Computed values

We ran DFT (r2SCAN) on Ti3NbSi8 (space group Cm) and found that its atomic volume is 14.3 A^3/atom.

When CdNSe3 (space group R-3) is calculated with HSE06+D3(BJ), the atomic volume is 20.0 A^3/atom.

When SrC6 (space group R-3m) is calculated with HSEsol, the atomic volume is 11.1 A^3/atom.

We ran hybrid DFT (HSE06) on Nb2Pt3 (space group Immm, orthorhombic) and found that its atomic volume is 15.9 A^3/atom.

We ran DFT (PBEsol) on Ge2Sn4SiC (space group Amm2, orthorhombic) and found that its atomic volume is 24.8 A^3/atom.

When Sc2Ni8AlIn (space group Immm, orthorhombic) is calculated with DFT (PBEsol), the atomic volume is 13.5 A^3/atom.

When PtAl4Si (space group P4/mmm, tetragonal) is calculated with PET-OMat-S (machine-learned potential), the atomic volume is 17.7 A^3/atom.

When Ba2InBiO6 (space group R-3, rhombohedral) is calculated with DFT (PBEsol), the atomic volume is 15.0 A^3/atom.

We ran optB88-vdW on ordered Hf0.5Ti0.5Se2 (space group P2/m, monoclinic) (+1% biaxial strain parallel to (100)) and found that its atomic volume is 24.5 A^3/atom.

We ran PET-MAD-S 1.6 (machine-learned potential) on Ra2LaSbO6 (space group R-3) (-1.5% uniaxial strain along [11-20]) and found that its atomic volume is 16.7 A^3/atom.

We ran HISS on Na2MnSnBr6 (space group R3, rhombohedral) and found that its atomic volume is 30.2 A^3/atom.

When CsAuClF2 (space group C2/m, monoclinic) is calculated with DFT (PBEsol), the atomic volume is 27.1 A^3/atom.

When AuF2 (space group Cmce) is calculated with BEEF-vdW (remark: doubtful: it relaxed to a cell whose proportions differ from the given one's by over 8%), the atomic volume is 18.1 A^3/atom.

Experimentally, PdGa (P213) has a volume of 14.68 Å³/atom (295 K, diffraction). We ran hybrid DFT (HSE06) on PdGa (space group Pnma, orthorhombic) and found that its atomic volume is 15.2 A^3/atom.

In the lab, NiO (Fm-3m) shows a volume of 9.12 Å³/atom (diffraction). When nickel oxide (space group P42/mmc, tetragonal) is calculated with DFT (PBEsol), the atomic volume is 9.6 A^3/atom.

When CsZnInBr5Cl (space group P1, triclinic) is calculated with PET-OMAD-S (machine-learned potential), the atomic volume is 35.2 A^3/atom.

We ran Stillinger-Weber (force field) on HgZn3S3Se (space group R3m, rhombohedral) and found that its atomic volume is 21.8 A^3/atom.

We ran DFT (r2SCAN) on CuSc2O (space group R3m, rhombohedral) (+3% biaxial strain parallel to (0001)) and found that its atomic volume is 15.1 A^3/atom.

We ran DFT (PBEsol) on Ge6SSe3Te2 (space group Pmm2, orthorhombic) and found that its atomic volume is 23.0 A^3/atom.

We ran GFN1-xTB (tight binding) on GaAl3PAs3 (space group Cm, monoclinic) and found that its atomic volume is 22.0 A^3/atom.

We ran PET-OMat-S (machine-learned potential) on Sc3AuGa2 (space group P4/mmm, tetragonal) and found that its atomic volume is 19.3 A^3/atom.

We ran DFT (PBEsol) on Ca3NF3 (space group P21/m, monoclinic) and found that its atomic volume is 15.0 A^3/atom.

We ran SevenNet-l3i5+D3(BJ) (machine-learned potential) on SrTiSi2O7 (space group Cmcm, orthorhombic) and found that its atomic volume is 12.6 A^3/atom.

When BaIn2TeSe3 (space group C2, monoclinic) is calculated with r2SCAN+SOC, the atomic volume is 33.6 A^3/atom.

We ran HSEsol+SOC on ordered Mg0.5Zn0.5Te (space group I-42d, tetragonal) (+1% biaxial strain parallel to (110)) and found that its atomic volume is 30.8 A^3/atom.

We ran DFT (LDA) on MgV2S4O2 (space group Cm) and found that its atomic volume is 17.6 A^3/atom.

In experiments on Nb (Im-3m), the volume is 18.07 Å³/atom (diffraction). When omega-phase niobium is calculated with MS-PBEl, the atomic volume is 18.2 A^3/atom.

When Ge2MgS2Te (space group P3m1, trigonal) is calculated with DFT (PBEsol), the atomic volume is 21.3 A^3/atom.

When ordered Ba0.25Ca0.75Ge2 (space group R32, rhombohedral) (uniaxial [0001] strain of -4.5%) is calculated with DFT (LDA), the atomic volume is 23.1 A^3/atom.

When Ca5Sb2OTe (space group P4/mmm) is calculated with DFT (PBEsol), the atomic volume is 26.5 A^3/atom.

When La2Ni3Ge (space group P-6m2) (+1% biaxial strain in the (0001) plane) is calculated with MS0, the atomic volume is 19.8 A^3/atom.

We ran MACE-MPA-0 (machine-learned potential) on SnPbC3Si3 (space group Pm, monoclinic) and found that its atomic volume is 16.6 A^3/atom.